Calculated properties

* Ag (No. 225): PET-MAD-S 1.6 (machine-learned potential) atomic volume 17.5 Å^3/atom [measured: volume 16.87 Å³/atom (diffraction)]
* NbAlMg<sub>2</sub>S<sub>6</sub> (No. 146): DFT (PBE) D<sub>calc</sub> 2.937 g/cm³, mean nearest-neighbour distance 2.387 angstrom, unit-cell parameter a 6.227 angstrom, unit-cell edge length c 18.23 angstrom, Mg-site bond distance averaged over the first neighbor shell 2.569 angstrom